Mg$_{4}$Au$_{2}$In in R-3m, #166, (10-11) face, film 7.9 angstroms in thickness
functional: rev-vdW-DF2
remark: doubtful
near-Fermi-level density of states (DOS, window half-width ≈ 0.2 eV): 0.351 states/eV per atom

Y3CuO6 in P-1, (110) surface, 8.6 Å film
functional: r²SCAN
surface energy: 1.22 J m⁻²

Ca2YAl9 in R-3m, neutral Ca-on-Al antisite (site 2 of 3), 48-atom cell, from the pure elements
functional: LDA
remark: doubtful: it includes the strain energy of another functional's geometry
formation energy: 0.54 eV

Y3SeS2 in P-3m1, neutral S interstitial, 24-atom cell, from the pure elements
functional: r²SCAN
formation energy: 1.26 eV

C40 WSi$_{2}$
functional: PBEsol
unit-cell edge length a: 4.576 angstrom
unit-cell parameter c: 6.602 angstrom
observed: a = 4.614, c = 6.414 Å (CrSi2 type, hexagonal, 300 K)

AgGaS$_{2}$ in Pna2$_{1}$, #33
functional: SevenNet-0 (machine-learned potential)
volume: 22.2 A^3/atom
observed: AgGaS2 (I-42d): volume = 21.30 Å³/atom (diffraction)

Cu2ZnSnSe4 in I-42m, Si substituting for Sn, 1 in 4
functional: HSE06
computed largest E$_{g}$ near the Fermi energy: 0.823 eV
computed E$_{LUMO}$ − E$_{HOMO}$: 0.823 eV
observed: undoped Cu2ZnSnSe4 (I-4): band gap = 1.0 eV

VNiP in P-62m, #189, Se$_{P}$ defect (3-fold site), 1-in-9 replacement
functional: r²SCAN
substitution energy E$_{sub}$: 2.03 eV

FeCo$_{8}$Ni$_{3}$ in P-31m, #162, (10-10) face, film 11.1 angstroms in thickness
functional: optB88-vdW
remark: doubtful: it includes the strain energy of another functional's geometry
surface energy: 2.98 J m⁻²

InSiS$_{3}$ in P-31m, #162
functional: r2SCAN+D3(BJ)
formation enthalpy: -0.80 eV atom⁻¹

YAgAl in P-62m, #189, (10-10) face, film 18.6 angstroms in thickness
functional: r2SCAN+SOC
remark: doubtful: it includes the strain energy of another functional's geometry
surface energy: 1.37 J m⁻²

Zr$_{4}$AlN$_{3}$ in P6$_{3}$/mmc, #194, neutral V$_{N}$ defect (site 1 of 2), 48-atom host supercell, chemical potentials taken from the elemental phases
functional: LDA
remark: doubtful: it includes the strain energy of another functional's geometry
formation energy: 4.22 eV

KLi$_{2}$As in Pmmn, #59
functional: r²SCAN
formation enthalpy: -0.72 eV atom⁻¹

Cr$_{8}$N in P4$_{2}$/mnm, #136, (100) face, film 12.4 angstroms in thickness
functional: LDA
computed VBM–CBM gap: 0.00 eV

Mg3Rh2Zn4 in C2/m, (100) surface, 8.3 Å film
functional: r2SCAN+SOC
electron work function: 3.78 eV

SrMgAlSn2 in I-4m2, neutral N interstitial, 45-atom cell
functional: r²SCAN
greatest distance moved by any host atom: 0.735 angstrom

lacunar spinel Mo$_{4}$GaS$_{8}$ in F-43m, #216, Se$_{S}$ defect (3-fold site), 12.5% Se substitution
functional: LDA
total magnetization of the cell: 0.000 μ_B
maximum atom-resolved spin moment: 0.000 μ_B

Sc$_{4}$Ag$_{2}$ZnGa in R-3m, #166, (11-20) face, film 7.1 angstroms in thickness
functional: LDA
electron work function: 4.05 eV

ordered Sb$_{2}$Se$_{0.25}$S$_{1.25}$Te$_{1.5}$ in Cm, #8
functional: rev-vdW-DF2
volume: 28.6 A^3/atom

Au2Cu13 in P-1, (100) surface, 10.7 Å film
functional: r²SCAN
near-Fermi-level density of states (DOS, window half-width ≈ 0.2 eV): 0.273 states/eV per atom

Mg2Pd5Ag4Au in Cm
functional: PBEsol
near-Fermi-level density of states (DOS, window half-width ≈ 0.4 eV): 0.354 states/eV per atom
E$_{mix}$ (ref. Mg$_{2}$Pd$_{5}$Au$_{5}$ and Mg$_{2}$Pd$_{5}$Ag$_{5}$, both C2/m): -4.668 meV atom⁻¹

Co$_{3}$Si in Pmmn, #59, (100) face, film 7.9 angstroms in thickness
functional: HSE06
remark: doubtful: it includes the strain energy of another functional's geometry
surface energy: 1.00 J m⁻²

cotunnite-type MnF$_{2}$ in Pnma, #62
functional: r2SCAN+rVV10
remark: not the ground state
volume: 10.5 A^3/atom
observed: MnF2 (P42/mnm): volume = 13.10 Å³/atom (diffraction)

ScHfZr6 in P-6m2, Mo substituting for Zr (site 1 of 2), 1 in 18
functional: PET-OMat-S (machine-learned potential)
substitution energy E$_{sub}$: 1.06 eV

CoPtGe$_{4}$ in R-3m, #166, (11-20) face, film 8.1 angstroms in thickness
functional: LDA
remark: doubtful: it includes the strain energy of another functional's geometry
surface energy: 1.26 J m⁻²

MnFeAl in I4mm, #107, (100) face, film 9.3 angstroms in thickness
functional: PBEsol
remark: doubtful
electron work function: 4.02 eV

ZrIr$_{2}$Pt in P4/mmm, #123, neutral Pt$_{Ir}$ defect, calculated in a cell of 32 atoms
functional: r2SCAN+rVV10+SOC
near-Fermi-level density of states (DOS, window half-width ≈ 0.4 eV): 0.494 states/eV per atom

CaGeO$_{3}$ in R-3, #148, (11-20) face, film 10.3 angstroms in thickness
functional: vdW-DF3-opt2
computed VBM–CBM gap: 3.05 eV

MoW3 in Fm-3m
functional: RPA@r2SCAN
formation enthalpy: 0.01 eV atom⁻¹

Nb$_{4}$Mo$_{5}$ in P-3m1, #164, Ta$_{Nb}$ defect (next to 8 Mo and 6 Nb), 1-in-16 replacement
functional: PBEsol
near-Fermi-level density of states (DOS, window half-width ≈ 0.4 eV): 0.556 states/eV per atom

Hf4Pt4ZnCd3 in P-1
functional: PET-OMat-S (machine-learned potential)
formation enthalpy: -0.72 eV atom⁻¹

LaAgGeTe$_{3}$ in P2$_{1}$/m, #11, Sb$_{Te}$ defect (next to 3 Ge and 2 La), 1-in-12 replacement
functional: HSEsol
computed largest E$_{g}$ near the Fermi energy: 0.579 eV
computed E$_{LUMO}$ − E$_{HOMO}$: 0.063 eV
total magnetization of the cell: 1 μ_B
maximum atom-resolved spin moment: 0.229 μ_B